Relaxed structures from a DFT study of Gd on Mo's site in MoSe2 (P63/mmc)

They can include metastable forms and reference structures, such as a clean host or a free molecule. Learned potentials proposed many of the starting structures, and made any amorphous part.

A periodic cell (GdMo37Se76, charge -3), relaxed in r2SCAN+rVV10:
114
Lattice="-11.5687 -8.5875 0 -13.2214 5.725 0 -6.6107 0 -13.0926" pbc="T T T"
Se -16.354 -7.736 -11.564
Se -18.182 -4.568 -11.566
Se -8.441 0.85 -11.565
Se -24.759 -4.785 -11.481
Se -21.457 -4.786 -11.454
Se -14.905 -4.792 -11.453
Se -9.974 -1.951 -11.487
Se -26.382 -1.937 -11.487
Se -23.11 -1.915 -11.479
Se -13.251 -1.933 -11.481
Se -19.843 -1.842 -11.487
Se -16.524 -1.848 -11.489
Se -24.813 0.93 -11.479
Se -11.627 0.925 -11.487
Se -21.498 0.981 -11.48
Se -18.186 0.987 -11.48
Se -14.875 0.952 -11.49
Se -19.837 3.848 -11.453
Se -16.477 3.781 -11.487
Gd -18.184 -6.68 -9.82
Mo -14.783 -6.724 -9.819
Mo -26.403 -3.841 -9.819
Mo -23.117 -3.824 -9.82
Mo -13.241 -3.836 -9.819
Mo -19.845 -3.717 -9.82
Mo -16.519 -3.716 -9.82
Mo -24.76 -0.978 -9.819
Mo -11.614 -0.982 -9.819
Mo -8.35 -1.019 -9.82
Mo -21.485 -0.915 -9.82
Mo -18.182 -0.909 -9.82
Mo -14.879 -0.933 -9.82
Mo -23.177 1.89 -9.819
Mo -19.841 1.929 -9.82
Mo -16.507 1.897 -9.82
Mo -13.243 1.893 -9.819
Mo -10.011 1.867 -9.82
Mo -18.101 4.709 -9.82
Se -21.457 -4.786 -8.186
Se -14.905 -4.792 -8.186
Se -11.591 -4.796 -8.159
Se -9.974 -1.95 -8.152
Se -26.382 -1.937 -8.152
Se -23.109 -1.914 -8.16
Se -13.251 -1.932 -8.157
Se -19.842 -1.842 -8.153
Se -16.525 -1.848 -8.15
Se -11.626 0.926 -8.152
Se -21.498 0.981 -8.159
Se -18.186 0.987 -8.159
Se -19.837 3.847 -8.186
Se -16.477 3.781 -8.152
Se -13.19 3.803 -8.158
Se -16.354 -7.736 -8.075
Se -18.181 -4.567 -8.074
Se -8.441 0.85 -8.074
Se -14.876 0.952 -8.149
Se -18.178 -6.679 -4.945
Se -14.87 -6.678 -4.935
Se -11.568 -6.679 -4.927
Se -23.137 -3.814 -4.934
Se -19.837 -3.815 -4.936
Se -16.524 -3.815 -4.938
Se -13.219 -3.817 -4.934
Se -9.918 -3.818 -4.932
Se -21.487 -0.955 -4.932
Se -18.18 -0.954 -4.935
Se -14.872 -0.954 -4.933
Se -11.568 -0.955 -4.935
Se -8.262 -0.958 -4.937
Se -4.959 -0.956 -4.937
Se -19.832 1.909 -4.936
Se -16.527 1.909 -4.933
Se -13.221 1.909 -4.935
Se -9.917 1.912 -4.937
Se -14.874 4.773 -4.934
Mo -13.221 -7.633 -3.268
Mo -21.486 -4.769 -3.27
Mo -18.178 -4.769 -3.28
Mo -14.874 -4.769 -3.274
Mo -11.568 -4.77 -3.267
Mo -8.261 -4.77 -3.274
Mo -23.136 -1.908 -3.266
Mo -19.832 -1.908 -3.272
Mo -16.526 -1.909 -3.274
Mo -13.22 -1.909 -3.272
Mo -9.915 -1.908 -3.273
Mo -6.609 -1.909 -3.272
Mo -18.179 0.955 -3.272
Mo -14.873 0.956 -3.273
Mo -11.568 0.955 -3.275
Mo -8.262 0.954 -3.28
Mo -4.957 0.955 -3.279
Mo -16.526 3.818 -3.273
Mo -13.22 3.817 -3.274
Se -14.877 -6.677 -1.612
Se -11.569 -6.679 -1.602
Se -23.139 -3.819 -1.608
Se -19.829 -3.817 -1.612
Se -16.528 -3.817 -1.612
Se -13.224 -3.816 -1.609
Se -9.912 -3.815 -1.609
Se -6.61 -3.817 -1.609
Se -21.482 -0.952 -1.608
Se -18.178 -0.954 -1.612
Se -14.874 -0.953 -1.613
Se -11.567 -0.953 -1.611
Se -8.262 -0.952 -1.614
Se -4.957 -0.952 -1.612
Se -16.526 1.909 -1.612
Se -13.22 1.909 -1.61
Se -9.914 1.907 -1.615
Se -6.61 1.909 -1.62
Se -14.873 4.769 -1.61

A periodic cell (GdMo37Se76, charge -2, atomic moments summing to 0.8 μB), relaxed in r2SCAN+rVV10:
114
Lattice="-11.5687 -8.5875 0 -13.2214 5.725 0 -6.6107 0 -13.0926" pbc="T T T"
Se -16.325 -7.742 -11.547
Se -24.742 -4.782 -11.481
Se -21.44 -4.786 -11.451
Se -14.891 -4.791 -11.453
Se -18.169 -4.551 -11.542
Se -9.969 -1.959 -11.486
Se -26.357 -1.937 -11.484
Se -23.094 -1.914 -11.48
Se -13.239 -1.934 -11.481
Se -19.833 -1.825 -11.486
Se -16.507 -1.835 -11.486
Se -8.443 0.842 -11.543
Se -24.8 0.929 -11.479
Se -11.628 0.924 -11.485
Se -21.486 0.985 -11.479
Se -18.175 0.991 -11.481
Se -14.862 0.954 -11.492
Se -19.822 3.85 -11.452
Se -16.455 3.773 -11.484
Gd -18.163 -6.685 -9.816
Mo -14.762 -6.725 -9.817
Mo -26.384 -3.842 -9.818
Mo -23.098 -3.823 -9.818
Mo -13.23 -3.837 -9.818
Mo -19.827 -3.699 -9.818
Mo -16.505 -3.707 -9.818
Mo -24.74 -0.976 -9.818
Mo -11.604 -0.985 -9.818
Mo -8.346 -1.023 -9.818
Mo -21.476 -0.91 -9.818
Mo -18.169 -0.901 -9.818
Mo -14.86 -0.928 -9.818
Mo -23.166 1.887 -9.818
Mo -19.828 1.934 -9.818
Mo -16.493 1.892 -9.818
Mo -13.235 1.899 -9.818
Mo -10.007 1.857 -9.818
Mo -18.078 4.706 -9.818
Se -21.44 -4.786 -8.185
Se -14.89 -4.791 -8.182
Se -11.578 -4.796 -8.156
Se -9.969 -1.959 -8.15
Se -26.356 -1.937 -8.152
Se -23.094 -1.913 -8.156
Se -13.239 -1.934 -8.155
Se -19.833 -1.824 -8.151
Se -11.628 0.924 -8.151
Se -21.486 0.985 -8.157
Se -18.174 0.991 -8.156
Se -19.822 3.849 -8.184
Se -16.455 3.773 -8.151
Se -13.173 3.805 -8.154
Se -16.324 -7.743 -8.088
Se -18.168 -4.55 -8.093
Se -16.506 -1.835 -8.15
Se -8.443 0.842 -8.092
Se -14.862 0.954 -8.145
Se -18.179 -6.679 -4.942
Se -14.87 -6.678 -4.933
Se -11.568 -6.679 -4.926
Se -23.136 -3.814 -4.932
Se -19.835 -3.815 -4.935
Se -16.523 -3.815 -4.935
Se -13.22 -3.818 -4.931
Se -9.918 -3.818 -4.93
Se -21.486 -0.954 -4.93
Se -18.179 -0.954 -4.934
Se -14.872 -0.954 -4.932
Se -11.568 -0.954 -4.933
Se -8.263 -0.957 -4.935
Se -4.958 -0.957 -4.935
Se -19.832 1.909 -4.935
Se -16.527 1.908 -4.932
Se -13.222 1.909 -4.932
Se -9.919 1.911 -4.935
Se -14.874 4.773 -4.932
Mo -13.221 -7.633 -3.267
Mo -21.485 -4.769 -3.271
Mo -18.178 -4.769 -3.278
Mo -14.873 -4.77 -3.272
Mo -11.568 -4.77 -3.266
Mo -8.261 -4.77 -3.273
Mo -23.136 -1.908 -3.266
Mo -19.831 -1.907 -3.272
Mo -16.525 -1.908 -3.273
Mo -13.22 -1.908 -3.271
Mo -9.915 -1.908 -3.272
Mo -6.609 -1.909 -3.272
Mo -18.179 0.955 -3.273
Mo -14.873 0.955 -3.272
Mo -11.569 0.955 -3.272
Mo -8.263 0.954 -3.279
Mo -4.957 0.954 -3.278
Mo -16.526 3.817 -3.273
Mo -13.22 3.817 -3.273
Se -14.878 -6.678 -1.611
Se -11.569 -6.679 -1.602
Se -23.138 -3.818 -1.608
Se -19.83 -3.817 -1.613
Se -16.527 -3.817 -1.612
Se -13.223 -3.815 -1.608
Se -9.913 -3.815 -1.609
Se -6.61 -3.817 -1.61
Se -21.482 -0.952 -1.609
Se -18.178 -0.954 -1.612
Se -14.874 -0.953 -1.612
Se -11.568 -0.954 -1.611
Se -8.262 -0.952 -1.615
Se -4.958 -0.953 -1.613
Se -16.527 1.908 -1.612
Se -13.221 1.91 -1.61
Se -9.914 1.908 -1.615
Se -6.611 1.909 -1.619
Se -14.874 4.768 -1.61

A periodic cell (GdMo17Se36, net moment 3 μB), relaxed in HSE06:
54
Lattice="9.916 0 0 4.958 8.5875 0 0 0 13.0926" pbc="T T T"
Se 1.834 0.85 1.542
Se 8.092 0.856 1.543
Se 9.916 4.033 1.543
Se 4.963 0.933 1.591
Se 8.29 6.697 1.596
Se 11.549 6.699 1.591
Se 3.286 3.808 1.659
Se 6.629 3.81 1.66
Se 4.959 6.701 1.661
Mo 3.389 1.852 3.27
Mo 6.52 1.854 3.271
Gd 9.912 1.906 3.27
Mo 4.953 4.767 3.27
Mo 8.264 4.873 3.271
Mo 11.562 4.872 3.27
Mo 6.7 7.583 3.269
Mo 9.919 7.637 3.27
Mo 13.128 7.582 3.27
Se 4.963 0.932 4.95
Se 3.287 3.808 4.881
Se 6.629 3.809 4.881
Se 4.96 6.7 4.879
Se 8.29 6.697 4.944
Se 11.551 6.698 4.949
Se 1.835 0.849 4.997
Se 8.092 0.856 4.997
Se 9.916 4.031 4.998
Se 3.307 1.909 8.181
Se 6.611 1.909 8.181
Se 9.917 1.909 8.179
Se 4.958 4.771 8.177
Se 8.262 4.771 8.181
Se 11.57 4.771 8.18
Se 6.61 7.633 8.182
Se 9.916 7.634 8.182
Se 13.223 7.634 8.181
Mo 1.657 0.958 9.816
Mo 4.962 0.959 9.816
Mo 8.268 0.959 9.816
Mo 3.311 3.821 9.816
Mo 6.613 3.821 9.816
Mo 9.92 3.821 9.815
Mo 4.962 6.681 9.816
Mo 8.266 6.683 9.816
Mo 11.574 6.683 9.815
Se 8.262 4.771 11.449
Se 11.57 4.772 11.45
Se 9.916 7.633 11.449
Se 13.222 7.633 11.45
Se 3.306 1.91 11.451
Se 6.612 1.91 11.451
Se 9.917 1.909 11.453
Se 4.958 4.771 11.454
Se 6.61 7.632 11.45

A periodic cell (GdMo17Se36, charge -1, net moment 2 μB), relaxed in HSE06 with forces of up to 0.12 eV/Å left:
54
Lattice="9.916 0 0 4.958 8.5875 0 0 0 13.0926" pbc="T T T"
Se 1.837 0.847 1.54
Se 9.916 4.037 1.547
Se 4.969 0.933 1.592
Se 8.098 0.861 1.551
Se 8.283 6.7 1.593
Se 11.555 6.709 1.594
Se 3.273 3.8 1.673
Se 6.627 3.81 1.662
Se 4.957 6.689 1.655
Mo 3.396 1.83 3.27
Mo 6.535 1.863 3.27
Gd 9.926 1.905 3.269
Mo 4.954 4.766 3.27
Mo 8.25 4.882 3.271
Mo 11.548 4.894 3.27
Mo 6.678 7.565 3.269
Mo 9.915 7.636 3.27
Mo 13.16 7.587 3.27
Se 4.969 0.931 4.948
Se 3.273 3.8 4.867
Se 6.627 3.809 4.878
Se 4.958 6.689 4.885
Se 8.283 6.7 4.947
Se 11.556 6.708 4.946
Se 1.838 0.847 4.998
Se 8.098 0.86 4.989
Se 9.916 4.035 4.994
Se 3.307 1.91 8.18
Se 6.611 1.91 8.18
Se 9.917 1.909 8.177
Se 4.957 4.771 8.176
Se 8.261 4.771 8.18
Se 11.57 4.772 8.179
Se 6.609 7.633 8.181
Se 9.916 7.635 8.181
Se 13.223 7.634 8.179
Mo 1.657 0.958 9.816
Mo 4.962 0.959 9.816
Mo 8.268 0.959 9.816
Mo 3.31 3.821 9.816
Mo 6.612 3.821 9.816
Mo 9.92 3.821 9.816
Mo 4.961 6.68 9.816
Mo 8.266 6.683 9.816
Mo 11.574 6.683 9.815
Se 3.306 1.91 11.453
Se 6.612 1.909 11.453
Se 9.917 1.909 11.454
Se 4.957 4.77 11.456
Se 8.262 4.771 11.451
Se 11.571 4.772 11.451
Se 6.609 7.632 11.451
Se 9.917 7.633 11.451
Se 13.223 7.633 11.451

A periodic cell (GdMo17Se36, charge -2, net moment 1 μB), relaxed in HSE06 with forces of up to 0.13 eV/Å left:
54
Lattice="9.916 0 0 4.958 8.5875 0 0 0 13.0926" pbc="T T T"
Se 1.83 0.855 1.534
Se 4.954 0.944 1.613
Se 8.101 0.857 1.55
Se 9.924 4.01 1.552
Se 8.294 6.703 1.605
Se 11.565 6.68 1.616
Se 3.319 3.818 1.657
Se 6.652 3.808 1.665
Se 4.973 6.697 1.657
Mo 3.364 1.887 3.271
Mo 6.538 1.859 3.272
Gd 9.943 1.887 3.274
Mo 4.985 4.772 3.271
Mo 11.588 4.824 3.272
Mo 8.284 4.878 3.272
Mo 6.685 7.58 3.272
Mo 9.921 7.63 3.271
Mo 13.172 7.584 3.272
Se 4.954 0.942 4.93
Se 3.319 3.818 4.886
Se 6.652 3.807 4.878
Se 4.973 6.696 4.886
Se 8.294 6.703 4.939
Se 11.566 6.68 4.926
Se 1.832 0.854 5.009
Se 8.1 0.854 4.995
Se 9.925 4.011 4.995
Se 3.306 1.911 8.177
Se 6.61 1.91 8.178
Se 9.916 1.91 8.175
Se 4.959 4.773 8.174
Se 8.262 4.772 8.177
Se 11.57 4.772 8.176
Se 6.609 7.634 8.178
Se 9.915 7.636 8.177
Se 13.222 7.635 8.177
Mo 1.657 0.959 9.815
Mo 4.961 0.96 9.816
Mo 8.267 0.959 9.815
Mo 3.311 3.822 9.815
Mo 6.612 3.822 9.815
Mo 9.92 3.822 9.815
Mo 4.962 6.681 9.815
Mo 8.266 6.684 9.816
Mo 11.573 6.683 9.814
Se 3.305 1.911 11.454
Se 6.611 1.909 11.454
Se 9.917 1.91 11.455
Se 4.959 4.772 11.457
Se 8.262 4.772 11.453
Se 11.57 4.772 11.453
Se 6.61 7.634 11.453
Se 9.917 7.634 11.453
Se 13.222 7.634 11.453

A periodic cell (GdMo17Se36, charge -3), relaxed in HSE06:
54
Lattice="9.916 0 0 4.958 8.5875 0 0 0 13.0926" pbc="T T T"
Se 1.824 0.873 1.532
Se 8.114 0.87 1.529
Se 9.931 4.006 1.533
Se 4.973 0.95 1.61
Se 8.287 6.694 1.633
Se 11.571 6.697 1.614
Se 3.305 3.817 1.665
Se 6.634 3.82 1.659
Se 4.972 6.7 1.661
Mo 3.375 1.873 3.273
Mo 6.555 1.885 3.271
Gd 9.919 1.906 3.273
Mo 4.97 4.778 3.273
Mo 8.274 4.831 3.272
Mo 11.572 4.844 3.272
Mo 6.669 7.609 3.274
Mo 9.931 7.643 3.273
Mo 13.176 7.597 3.273
Se 4.974 0.949 4.936
Se 3.305 3.817 4.88
Se 6.635 3.82 4.884
Se 4.972 6.699 4.887
Se 8.288 6.693 4.912
Se 11.572 6.696 4.931
Se 1.825 0.872 5.013
Se 8.118 0.87 5.014
Se 9.93 4.005 5.012
Se 3.32 1.917 8.179
Se 6.624 1.917 8.179
Se 9.93 1.918 8.176
Se 4.971 4.78 8.173
Se 8.275 4.779 8.179
Se 11.583 4.779 8.178
Se 6.622 7.64 8.179
Se 9.928 7.642 8.179
Se 13.236 7.643 8.178
Mo 1.67 0.965 9.818
Mo 4.975 0.966 9.82
Mo 8.281 0.966 9.819
Mo 3.325 3.829 9.819
Mo 6.624 3.829 9.819
Mo 9.933 3.829 9.82
Mo 4.974 6.687 9.819
Mo 8.278 6.689 9.819
Mo 11.587 6.69 9.818
Se 3.319 1.917 11.46
Se 6.626 1.917 11.46
Se 9.931 1.917 11.461
Se 4.972 4.778 11.464
Se 8.274 4.778 11.459
Se 11.584 4.78 11.459
Se 6.622 7.64 11.459
Se 9.93 7.64 11.459
Se 13.236 7.641 11.458

A periodic cell (GdMo17Se36, charge -1), relaxed in HSE06 with forces of up to 0.10 eV/Å left:
54
Lattice="9.916 0 0 4.958 8.5875 0 0 0 13.0926" pbc="T T T"
Se 8.069 0.843 1.548
Se 1.83 0.848 1.561
Se 4.945 0.948 1.622
Se 9.912 4.021 1.573
Se 8.292 6.695 1.598
Se 11.549 6.676 1.616
Se 3.314 3.826 1.651
Se 6.635 3.813 1.656
Se 4.963 6.711 1.657
Mo 3.354 1.897 3.269
Mo 6.532 1.88 3.271
Gd 9.896 1.883 3.269
Mo 4.974 4.785 3.27
Mo 11.577 4.826 3.271
Mo 8.265 4.873 3.271
Mo 6.702 7.58 3.268
Mo 9.909 7.628 3.27
Mo 13.148 7.577 3.269
Se 4.945 0.946 4.918
Se 3.315 3.825 4.89
Se 6.635 3.812 4.885
Se 4.965 6.712 4.883
Se 8.291 6.696 4.942
Se 11.55 6.676 4.924
Se 1.831 0.847 4.975
Se 8.07 0.842 4.991
Se 9.912 4.018 4.97
Se 3.307 1.91 8.179
Se 6.61 1.91 8.179
Se 9.917 1.909 8.178
Se 4.959 4.772 8.177
Se 8.263 4.772 8.179
Se 11.57 4.771 8.178
Se 6.611 7.634 8.181
Se 9.918 7.636 8.179
Se 13.222 7.633 8.179
Mo 1.657 0.959 9.817
Mo 4.962 0.96 9.816
Mo 8.267 0.958 9.816
Mo 3.311 3.822 9.816
Mo 6.614 3.821 9.816
Mo 9.921 3.821 9.815
Mo 4.962 6.682 9.815
Mo 8.268 6.684 9.816
Mo 11.574 6.683 9.816
Se 3.306 1.91 11.454
Se 6.61 1.909 11.453
Se 9.916 1.909 11.454
Se 4.959 4.772 11.454
Se 8.263 4.772 11.451
Se 11.571 4.772 11.452
Se 6.611 7.633 11.452
Se 9.918 7.635 11.453
Se 13.222 7.633 11.452

A periodic cell (GdMo17Se36, net moment 1 μB), relaxed in HSE06:
54
Lattice="9.916 0 0 4.958 8.5875 0 0 0 13.0926" pbc="T T T"
Se 1.837 0.841 1.548
Se 8.089 0.854 1.547
Se 4.96 0.932 1.592
Se 9.913 4.045 1.55
Se 8.291 6.7 1.582
Se 11.548 6.699 1.591
Se 3.283 3.806 1.66
Se 6.633 3.81 1.66
Se 4.961 6.698 1.657
Mo 3.389 1.848 3.27
Mo 6.524 1.856 3.27
Gd 9.915 1.913 3.27
Mo 4.957 4.767 3.27
Mo 8.256 4.895 3.271
Mo 11.562 4.877 3.271
Mo 6.703 7.569 3.269
Mo 9.913 7.631 3.27
Mo 13.136 7.58 3.27
Se 4.961 0.931 4.948
Se 3.284 3.805 4.881
Se 6.632 3.809 4.88
Se 4.962 6.698 4.883
Se 11.549 6.697 4.95
Se 1.838 0.84 4.99
Se 8.09 0.853 4.992
Se 9.913 4.043 4.991
Se 8.291 6.7 4.958
Se 3.306 1.909 8.181
Se 6.611 1.909 8.181
Se 9.917 1.908 8.178
Se 4.958 4.771 8.178
Se 8.262 4.771 8.181
Se 11.57 4.771 8.18
Se 6.61 7.633 8.182
Se 9.917 7.635 8.182
Se 13.223 7.633 8.181
Mo 1.657 0.958 9.816
Mo 4.962 0.96 9.816
Mo 8.268 0.959 9.816
Mo 3.31 3.821 9.816
Mo 6.612 3.821 9.816
Mo 9.92 3.821 9.815
Mo 4.962 6.681 9.816
Mo 8.267 6.683 9.816
Mo 11.574 6.683 9.816
Se 8.262 4.771 11.449
Se 9.918 7.634 11.45
Se 3.306 1.91 11.451
Se 6.611 1.909 11.451
Se 9.917 1.909 11.453
Se 4.958 4.771 11.454
Se 11.57 4.772 11.45
Se 6.61 7.632 11.45
Se 13.223 7.633 11.45

A periodic cell (GdMo17Se36, charge +1), relaxed in DD-RSH-CAM with forces of up to 0.10 eV/Å left:
54
Lattice="9.916 0 0 4.958 8.5875 0 0 0 13.0926" pbc="T T T"
Se 1.853 0.828 1.538
Se 4.974 0.915 1.544
Se 8.089 0.851 1.537
Se 9.905 4.067 1.543
Se 8.284 6.71 1.524
Se 11.554 6.718 1.545
Se 3.251 3.786 1.646
Se 6.642 3.803 1.639
Se 4.958 6.679 1.631
Mo 3.427 1.794 3.239
Mo 6.512 1.841 3.243
Mo 4.949 4.746 3.244
Mo 8.232 4.945 3.248
Mo 11.548 4.935 3.236
Mo 6.699 7.525 3.248
Mo 9.908 7.629 3.243
Mo 13.143 7.569 3.248
Gd 9.919 1.911 3.263
Se 3.246 3.785 4.834
Se 4.97 0.915 4.943
Se 6.638 3.802 4.853
Se 4.956 6.676 4.861
Se 11.55 6.711 4.94
Se 1.863 0.822 4.965
Se 8.079 0.845 4.967
Se 9.905 4.083 4.957
Se 8.289 6.711 4.965
Se 3.307 1.906 8.183
Se 6.611 1.908 8.183
Se 9.918 1.907 8.179
Se 4.957 4.767 8.181
Se 8.261 4.769 8.184
Se 11.572 4.769 8.181
Se 6.61 7.631 8.187
Se 9.918 7.635 8.185
Se 13.223 7.632 8.183
Mo 1.657 0.959 9.82
Mo 4.962 0.959 9.818
Mo 8.269 0.959 9.818
Mo 3.31 3.819 9.819
Mo 6.613 3.82 9.82
Mo 9.922 3.821 9.815
Mo 4.961 6.68 9.817
Mo 8.268 6.683 9.818
Mo 11.575 6.682 9.816
Se 8.264 4.771 11.448
Se 9.92 7.634 11.449
Se 3.306 1.909 11.454
Se 6.611 1.908 11.452
Se 9.916 1.911 11.454
Se 4.955 4.768 11.455
Se 11.568 4.773 11.452
Se 6.607 7.633 11.45
Se 13.222 7.633 11.451

A periodic cell (GdMo17Se36, charge -1), relaxed in DD-RSH-CAM:
54
Lattice="9.916 0 0 4.958 8.5875 0 0 0 13.0926" pbc="T T T"
Se 1.844 0.843 1.533
Se 8.092 0.858 1.543
Se 9.916 4.045 1.54
Se 4.97 0.932 1.59
Se 8.283 6.699 1.591
Se 11.555 6.71 1.592
Se 3.272 3.8 1.673
Se 6.627 3.809 1.661
Se 4.957 6.691 1.655
Mo 3.396 1.828 3.27
Mo 6.536 1.863 3.27
Gd 9.927 1.907 3.269
Mo 4.954 4.765 3.27
Mo 8.25 4.881 3.271
Mo 11.546 4.894 3.27
Mo 6.681 7.566 3.269
Mo 9.915 7.636 3.27
Mo 13.158 7.589 3.27
Se 4.97 0.931 4.95
Se 3.273 3.799 4.867
Se 6.626 3.809 4.879
Se 4.957 6.691 4.885
Se 8.283 6.699 4.949
Se 11.556 6.709 4.948
Se 1.845 0.843 5.005
Se 8.093 0.857 4.996
Se 9.915 4.043 5.002
Se 3.307 1.91 8.179
Se 6.611 1.91 8.179
Se 9.917 1.909 8.176
Se 4.957 4.771 8.175
Se 8.261 4.771 8.179
Se 11.57 4.771 8.178
Se 6.609 7.633 8.18
Se 9.916 7.635 8.18
Se 13.223 7.634 8.178
Mo 1.657 0.958 9.816
Mo 4.962 0.96 9.816
Mo 8.268 0.959 9.816
Mo 3.311 3.821 9.816
Mo 6.612 3.821 9.816
Mo 9.92 3.822 9.816
Mo 4.961 6.68 9.815
Mo 8.266 6.683 9.816
Mo 11.574 6.683 9.815
Se 3.306 1.909 11.454
Se 6.611 1.909 11.454
Se 9.917 1.909 11.455
Se 4.957 4.77 11.457
Se 8.261 4.771 11.451
Se 11.571 4.772 11.453
Se 6.609 7.632 11.452
Se 9.917 7.633 11.452
Se 13.223 7.633 11.452

A periodic cell (GdMo17Se36, charge -2, net moment 1 μB), relaxed in DD-RSH-CAM with forces of up to 0.13 eV/Å left:
54
Lattice="9.916 0 0 4.958 8.5875 0 0 0 13.0926" pbc="T T T"
Se 1.837 0.852 1.528
Se 8.095 0.853 1.542
Se 9.924 4.018 1.544
Se 4.955 0.944 1.612
Se 8.295 6.701 1.603
Se 11.565 6.68 1.615
Se 3.318 3.817 1.657
Se 6.652 3.808 1.663
Se 4.973 6.699 1.658
Mo 3.365 1.883 3.271
Mo 6.54 1.859 3.272
Gd 9.941 1.89 3.274
Mo 4.986 4.773 3.271
Mo 11.585 4.825 3.272
Mo 8.283 4.876 3.272
Mo 6.69 7.581 3.271
Mo 9.921 7.63 3.271
Mo 13.169 7.586 3.272
Se 4.955 0.942 4.931
Se 3.318 3.817 4.886
Se 6.651 3.807 4.879
Se 4.973 6.699 4.886
Se 8.296 6.701 4.94
Se 11.566 6.68 4.928
Se 1.839 0.85 5.015
Se 8.094 0.851 5.003
Se 9.925 4.019 5.003
Se 3.306 1.911 8.176
Se 6.61 1.91 8.177
Se 9.916 1.91 8.174
Se 4.959 4.773 8.172
Se 8.262 4.772 8.176
Se 11.57 4.772 8.175
Se 6.609 7.633 8.177
Se 9.915 7.636 8.177
Se 13.222 7.635 8.175
Mo 1.657 0.959 9.815
Mo 4.961 0.96 9.816
Mo 8.267 0.959 9.815
Mo 3.311 3.822 9.815
Mo 6.612 3.822 9.815
Mo 9.92 3.822 9.815
Mo 4.962 6.681 9.815
Mo 8.266 6.683 9.816
Mo 11.573 6.683 9.814
Se 3.305 1.91 11.455
Se 6.611 1.909 11.455
Se 9.916 1.909 11.456
Se 4.959 4.771 11.458
Se 8.262 4.771 11.453
Se 11.57 4.772 11.454
Se 6.61 7.634 11.454
Se 9.917 7.634 11.454
Se 13.222 7.633 11.453

A periodic cell (GdMo17Se36, charge -3), relaxed in DD-RSH-CAM with forces of up to 0.11 eV/Å left:
54
Lattice="9.916 0 0 4.958 8.5875 0 0 0 13.0926" pbc="T T T"
Se 1.831 0.87 1.526
Se 8.108 0.867 1.522
Se 9.931 4.015 1.526
Se 4.973 0.949 1.607
Se 8.287 6.695 1.632
Se 11.571 6.698 1.612
Se 3.304 3.816 1.666
Se 6.635 3.819 1.66
Se 4.971 6.702 1.662
Mo 3.375 1.869 3.273
Mo 6.555 1.881 3.271
Gd 9.919 1.905 3.273
Mo 4.97 4.778 3.273
Mo 8.277 4.833 3.272
Mo 11.569 4.846 3.272
Mo 6.671 7.611 3.274
Mo 9.931 7.643 3.273
Mo 13.173 7.598 3.274
Se 4.975 0.948 4.938
Se 3.304 3.817 4.879
Se 6.636 3.819 4.882
Se 4.972 6.7 4.886
Se 8.288 6.693 4.914
Se 11.571 6.697 4.933
Se 1.832 0.869 5.019
Se 8.111 0.867 5.021
Se 9.931 4.013 5.018
Se 3.32 1.917 8.178
Se 6.624 1.917 8.178
Se 9.93 1.918 8.175
Se 4.971 4.78 8.171
Se 8.275 4.778 8.178
Se 11.583 4.779 8.177
Se 6.622 7.64 8.178
Se 9.928 7.642 8.178
Se 13.236 7.643 8.176
Mo 1.671 0.965 9.818
Mo 4.975 0.967 9.82
Mo 8.281 0.966 9.819
Mo 3.325 3.829 9.819
Mo 6.624 3.829 9.819
Mo 9.933 3.83 9.82
Mo 4.974 6.687 9.819
Mo 8.278 6.689 9.819
Mo 11.587 6.69 9.818
Se 3.319 1.917 11.461
Se 6.626 1.916 11.462
Se 9.931 1.916 11.462
Se 4.972 4.778 11.466
Se 8.274 4.778 11.46
Se 11.584 4.779 11.46
Se 6.622 7.64 11.46
Se 9.929 7.639 11.46
Se 13.236 7.641 11.459

A periodic cell (GdMo17Se36, charge -1), relaxed in DD-RSH-CAM:
54
Lattice="9.916 0 0 4.958 8.5875 0 0 0 13.0926" pbc="T T T"
Se 8.063 0.84 1.538
Se 1.835 0.846 1.553
Se 4.946 0.948 1.621
Se 9.912 4.027 1.566
Se 8.292 6.694 1.598
Se 11.549 6.677 1.615
Se 3.314 3.826 1.651
Se 6.636 3.813 1.655
Se 4.963 6.712 1.656
Mo 3.352 1.895 3.269
Mo 6.534 1.879 3.271
Gd 9.894 1.881 3.269
Mo 4.975 4.785 3.27
Mo 11.575 4.825 3.271
Mo 8.266 4.872 3.272
Mo 6.701 7.582 3.268
Mo 9.909 7.628 3.27
Mo 13.148 7.579 3.269
Se 4.946 0.946 4.919
Se 3.315 3.825 4.89
Se 6.635 3.812 4.886
Se 4.965 6.713 4.884
Se 8.291 6.695 4.942
Se 11.551 6.676 4.925
Se 1.836 0.844 4.982
Se 8.064 0.839 5
Se 9.913 4.024 4.977
Se 3.307 1.91 8.178
Se 6.61 1.909 8.178
Se 9.917 1.908 8.177
Se 4.959 4.772 8.176
Se 8.263 4.771 8.178
Se 11.57 4.771 8.177
Se 6.611 7.634 8.18
Se 9.918 7.636 8.178
Se 13.222 7.633 8.178
Mo 1.657 0.959 9.817
Mo 4.962 0.96 9.816
Mo 8.267 0.958 9.816
Mo 3.311 3.822 9.816
Mo 6.614 3.822 9.816
Mo 9.921 3.821 9.815
Mo 4.962 6.682 9.815
Mo 8.268 6.684 9.816
Mo 11.574 6.683 9.816
Se 3.306 1.91 11.455
Se 6.61 1.909 11.454
Se 9.916 1.909 11.455
Se 4.959 4.772 11.456
Se 8.263 4.772 11.452
Se 11.57 4.772 11.453
Se 6.611 7.633 11.453
Se 9.918 7.635 11.453
Se 13.222 7.633 11.453
